## SnZrSr₂O₆ (space group Pmm2)
MACE-MPA-0 (machine-learned potential) results
cell volume per atom: 14.3 Å^3/atom

## Hf4C3N (space group Pm-3m)
r2SCAN results
cell volume per atom: 12.2 Å^3/atom

## MoTa₅C₃N₃ (space group P3m1), +2% uniaxial strain along [11-20]
LDA results
cell volume per atom: 10.5 Å^3/atom

## SnAgCa₂ (space group Amm2), -2.4% uniaxial strain along [001]
PBEsol results
cell volume per atom: 27.0 Å^3/atom

## Pb2HfTiO6 (space group P4mm), -2% biaxial strain in the (001) plane
PET-OMat-S (machine-learned potential) results
cell volume per atom: 14.0 Å^3/atom

## AlGaIn₂O₆ (space group R3), at 4 GPa
SevenNet-0+D3(BJ) (machine-learned potential) results
cell volume per atom: 10.8 Å^3/atom

## wurtzite GaP (space group P63mc), +1.6% uniaxial strain along [11-20]
PBEsol results
cell volume per atom: 20.2 Å^3/atom
expt.: unstrained GaP (F-43m): volume 20.24 Å³/atom (diffraction)

## Y₂InGaAs₄ (space group P4/mmm)
PBEsol results
cell volume per atom: 23.0 Å^3/atom

## AlPtY (space group P-62m)
WC results
cell volume per atom: 19.4 Å^3/atom

## LiInO (space group P4/mmm)
LDA results
cell volume per atom: 12.7 Å^3/atom

## Ti₃SrBa₂O₉ (space group P4/mmm)
rigid-ion Morse (force field) results
cell volume per atom: 12.6 Å^3/atom

## Bi₂LiRbO₆ (space group R3)
MACE-MPA-0 (machine-learned potential) results
cell volume per atom: 14.9 Å^3/atom